Computed values

| Formula | Symmetry | Case | Theory | Remark | Result | expt. |
|---|---|---|---|---|---|---|
| CdGeNSb | P3m1 | - | PBE | - | formation energy 0.3 eV per atom | - |
| CrTaN₂ | P4/mmm | - | optB88-vdW | - | mean density of states in a window of roughly ±0.2 eV centred on EF 0.468 states/eV per atom; spin polarization near EF 4.94 %; maximum site-projected spin moment 2.452 Bohr magnetons | - |
| copper(I) tetrathiophosphate | Pmn2₁ | - | r2SCAN | - | min. optical phonon freq. at Γ (imag. as negative) 67.65 1/cm; direction-averaged optical dielectric constant 8.652; directionally averaged long-wavelength refractive index 2.941 | - |
| MnGa2SiO6 | P-6m2 | - | PBEsol | - | net magnetization 0.4 μ_B/atom | - |
| MnVTa₂ | P2/m | - | PBE | - | min. optical phonon freq. at Γ (imag. as negative) 111.6 1/cm | - |
| ZrHfGe₂O₈ | I4̄ | -1.5% isotropic strain within the (001) plane | PBEsol | - | electron effective mass 0.87 m0 | - |
| Pb₃CdCs₄Br₁₂ | Im3̄m | -1.2% isotropic strain within the (001) plane | PBEsol | - | volume per atom 38 Å^3/atom | - |
| Pt₂ZrLi | Fm3̄m | 6 GPa | PBEsol | without LO-TO splitting | highest optical phonon frequency at Γ 399 1/cm | - |
| Mn2ZnAl | P4/mmm | +0.75% shear strain between [110] and [001] | LDA | - | mean density of states in a window of roughly ±0.2 eV centred on EF 0.745 states/eV per atom; Fermi velocity averaged over the Fermi surface 3.523 10⁵ m/s; spin polarization near EF -36.16 %; maximum site-projected spin moment 2.343 Bohr magnetons | - |
| ZnCs₃Cl₅ | I4/mcm | +1% axial strain in the [100] direction | PBE | doubtful | directional harmonic mean hole mass ⟨1/mh*⟩⁻¹ 2.323 m0 | - |
| monoclinic disodium carbonate | - | +1% isotropic strain within the (010) plane | PBE | without LO-TO splitting | highest optical phonon frequency at Γ 1398 1/cm | Na2CO3 (C2/m): highest zone-centre phonon = 1425 cm⁻¹ (film, 80 K, infrared absorption) |
| Li₃PSeS₃ | Aem2 | - | LDA | doubtful | electron effective mass 1.16 m0 | - |
| ZrHf₂Se₆ | P3̄m1 | - | HSE06 | - | theoretical minimum direct energy gap 1.715 eV | - |
| NiCo₄Fe₅ | R3̄m | +0.75% isotropic strain within the (0001) plane | PBEsol | doubtful | E(ε) − E(0) 1.628 meV atom⁻¹ | - |
| SnSi₂O₆ | C222 | uniaxial [010] strain of +3%, laterally clamped | PBEsol | - | E(ε) − E(0) 4.106 meV atom⁻¹; σ_uniaxial (tensile > 0) 2.936 GPa | - |
| AlGaYN₃ | P3m1 | - | r2SCAN | without LO-TO splitting | highest optical phonon frequency at Γ 682 1/cm | - |